With GW (G0W0 from PBE), we obtain for ZnMgO2 [P4/mmm] (uniaxially strained by -1.6% along [110]) a calculated bandgap energy of 2.9 eV. As measured, Mg0.5Zn0.5O (alloy) has a band gap of 4.5 eV (film).
With HSE06, we obtain for TiGe3O8 [Immm] a calculated direct band gap of 3.380 eV.
With PBEsol, we obtain for anatase (TiO2) a lattice constant a of 3.773 Å, a unit cell dimension c of 9.564 Å, a ρ of 3.896 g/cm^3, an average nearest-neighbor distance ⟨dNN⟩ of 1.930 Å, a minimum first-shell distance around Ti of 1.930 Å and a longest Ti bond length in the first coordination shell of 1.985 Å. Experimentally, it has a = 3.785, c = 9.494 Å (powder XRD) and a density of 3.9 g/cm³ (anatase).
Calculations on Si [Pm-3m] with LDA yield a density of states within about 0.2 eV of the Fermi energy of 0.416 states/eV per atom and a mean Fermi velocity ⟨vF⟩ of 13.55 10⁵ m/s.